First-principles data

AlO(NO$_3$) (Pnma) by HSE06 hybrid DFT => calculated smallest direct band-gap energy E$_g$,dir 5.07 eV
Re3Tc3MnB3 (P63mc) by r2SCAN meta-GGA => bulk elastic modulus 314 GPa
NaPdZn (P4/mmm) by r2SCAN meta-GGA => ΔE$_f$ -0.36 eV/atom
InNbTe$_3$ (P$\bar{1}$) by r2SCAN+rVV10 => ΔE$_f$ -0.47 eV/atom
CuAuCdO (P4/nmm) by r2SCAN meta-GGA => cell volume per atom 14.0 Å^3/atom
NaCaFeO2F2 (P4/nmm) by UppASD on a fit to orders in HSE06 => Néel temperature used in the spin-dynamics simulation 497 K, highest magnon frequency at 300 K 19.4 THz, magnon linewidth at the top of the spin-wave spectrum (300 K) 1.9 THz
TiV2N3 (Immm) by r2SCAN meta-GGA => net spin moment 0.00 Bohr magnetons per atom
In$_3$As$_5$F$_{12}$ (Cc) by r2SCAN+rVV10 => calculated band-gap energy 1.96 eV
GaBS3 (R-3c) by HSE06 hybrid DFT => calculated smallest direct band-gap energy E$_g$,dir 0.94 eV, calculated fundamental gap including spin–orbit effects 0.77 eV
rock-salt ScAs (Fm-3m) by a learned potential, at 300 K with vibrations, on a structure that the potential relaxed and DFT didn't => vibrationally corrected equilibrium volume at 300 K (machine learning interatomic potential) 20.38 Å^3/atom; vs expt.: volume 20.39 Å³/atom (diffraction)
HfOs$_3$B (Pm$\bar{3}$m) by DFT (PBEsol) => bulk elastic modulus 305 GPa
PtGa (P63/mmc) by r2SCAN meta-GGA => ΔE$_f$ -0.42 eV/atom; vs expt.: PtGa (P213): formation enthalpy -114.6 kJ/mol (298 K, direct synthesis calorimetry)